First-principles data

Cu₃NiTe₄ (P4̄3m) / r2SCAN meta-GGA / ν_H: 0.327 / polycrystalline longitudinal elastic wave velocity v_l: 2.646 km s⁻¹ / transverse sound velocity v_t of the polycrystalline aggregate: 1.341 km s⁻¹ / Debye temperature from elastic constants: 155.2 K
Fr2ScAgCl6 (Fm-3m) / r2SCAN meta-GGA / ν_H: 0.332 / polycrystalline longitudinal elastic wave velocity v_l: 3.142 km s⁻¹ / transverse sound velocity v_t of the polycrystalline aggregate: 1.575 km s⁻¹ / Debye temperature from elastic constants: 170.9 K
Sc₆Ge₂N (Fm3̄m) / PET-MAD-S 1.6 (machine-learned potential) / ν_H: 0.328 / polycrystalline longitudinal elastic wave velocity v_l: 5.635 km s⁻¹ / transverse sound velocity v_t of the polycrystalline aggregate: 2.852 km s⁻¹ / Debye temperature from elastic constants: 360.3 K
Ti₆PdSb (Pm3̄) / DFT (PBEsol) / ν_H: 0.297
NaCl-type YTe / HSE06 hybrid DFT / ν_H: 0.364 / polycrystalline longitudinal elastic wave velocity v_l: 3.888 km s⁻¹ / transverse sound velocity v_t of the polycrystalline aggregate: 1.797 km s⁻¹ / Debye temperature from elastic constants: 196.4 K
Sr3InO (Pm-3m) / r2SCAN meta-GGA / ν_H: 0.296 / polycrystalline longitudinal elastic wave velocity v_l: 3.885 km s⁻¹ / transverse sound velocity v_t of the polycrystalline aggregate: 2.092 km s⁻¹ / Debye temperature from elastic constants: 228.4 K
IrRhZnAl (P4̄3m) / DFT (PBEsol) / ν_H: 0.283 / polycrystalline longitudinal elastic wave velocity v_l: 5.576 km s⁻¹ / transverse sound velocity v_t of the polycrystalline aggregate: 3.069 km s⁻¹ / Debye temperature from elastic constants: 430.7 K
Rb2TaCl6 (Fm-3m) / DFT (PBEsol) / ν_H: 0.270 / polycrystalline longitudinal elastic wave velocity v_l: 2.511 km s⁻¹ / transverse sound velocity v_t of the polycrystalline aggregate: 1.409 km s⁻¹ / Debye temperature from elastic constants: 155.1 K
ordered SbTeSe₀.₅S₀.₅ (P1̄) / r2SCAN meta-GGA / ν_H: 0.277 / polycrystalline longitudinal elastic wave velocity v_l: 1.892 km s⁻¹ / transverse sound velocity v_t of the polycrystalline aggregate: 1.051 km s⁻¹ / Debye temperature from elastic constants: 109.6 K
rock-salt LaTe (Fm3̄m) / HSE06 hybrid DFT / ν_H: 0.341 / polycrystalline longitudinal elastic wave velocity v_l: 3.670 km s⁻¹ / transverse sound velocity v_t of the polycrystalline aggregate: 1.802 km s⁻¹ / Debye temperature from elastic constants: 186.6 K; vs lab value: Debye temperature 175 K (calorimetric, low-temperature specific heat)
Mo₃Rh (Pm3̄n) / r2SCAN meta-GGA / ν_H: 0.334 / polycrystalline longitudinal elastic wave velocity v_l: 6.276 km s⁻¹ / transverse sound velocity v_t of the polycrystalline aggregate: 3.132 km s⁻¹ / Debye temperature from elastic constants: 421.8 K
Ti₃TaCu₂ (P4/mmm) / DFT (PBEsol) / ν_H: 0.393 / polycrystalline longitudinal elastic wave velocity v_l: 4.766 km s⁻¹ / transverse sound velocity v_t of the polycrystalline aggregate: 2.001 km s⁻¹ / Debye temperature from elastic constants: 273.4 K
HfTiAu2 (C2/m) / r2SCAN meta-GGA / ν_H: 0.353 / polycrystalline longitudinal elastic wave velocity v_l: 3.868 km s⁻¹ / transverse sound velocity v_t of the polycrystalline aggregate: 1.844 km s⁻¹ / Debye temperature from elastic constants: 235.0 K
Nb₃CoC₄ (Pm3̄m) / DFT (PBEsol) / ν_H: 0.257 / polycrystalline longitudinal elastic wave velocity v_l: 8.483 km s⁻¹ / transverse sound velocity v_t of the polycrystalline aggregate: 4.851 km s⁻¹ / Debye temperature from elastic constants: 733.1 K
BaCd (Pmma) / HSE06 hybrid DFT / ν_H: 0.199 / polycrystalline longitudinal elastic wave velocity v_l: 2.700 km s⁻¹ / transverse sound velocity v_t of the polycrystalline aggregate: 1.656 km s⁻¹ / Debye temperature from elastic constants: 160.0 K
SnPbTi2O6 (I4mm) / DFT (PBEsol) / ν_H: 0.267 / polycrystalline longitudinal elastic wave velocity v_l: 4.363 km s⁻¹ / transverse sound velocity v_t of the polycrystalline aggregate: 2.459 km s⁻¹ / Debye temperature from elastic constants: 346.9 K
ScZr₃S (Pm3̄m) / r2SCAN meta-GGA / ν_H: 0.264 / polycrystalline longitudinal elastic wave velocity v_l: 6.112 km s⁻¹ / transverse sound velocity v_t of the polycrystalline aggregate: 3.459 km s⁻¹ / Debye temperature from elastic constants: 401.5 K
Hf₂Rh₆C (Fm3̄m) / DFT (PBEsol) / ν_H: 0.301 / polycrystalline longitudinal elastic wave velocity v_l: 5.607 km s⁻¹ / transverse sound velocity v_t of the polycrystalline aggregate: 2.989 km s⁻¹ / Debye temperature from elastic constants: 414.0 K
Ag₆NiRh₂Au₃ (Cmmm) / r2SCAN meta-GGA / ν_H: 0.388 / polycrystalline longitudinal elastic wave velocity v_l: 3.730 km s⁻¹ / transverse sound velocity v_t of the polycrystalline aggregate: 1.597 km s⁻¹ / Debye temperature from elastic constants: 212.1 K
L12 Pt₃Pb (Pm3̄m) / r2SCAN meta-GGA / ν_H: 0.384 / polycrystalline longitudinal elastic wave velocity v_l: 3.657 km s⁻¹ / transverse sound velocity v_t of the polycrystalline aggregate: 1.586 km s⁻¹ / Debye temperature from elastic constants: 206.9 K
Pd2AgSn (Fm-3m) / DFT (PBEsol) / ν_H: 0.426
PuPd2 (Fd-3m) / SevenNet-0 (machine-learned potential) / ν_H: 0.440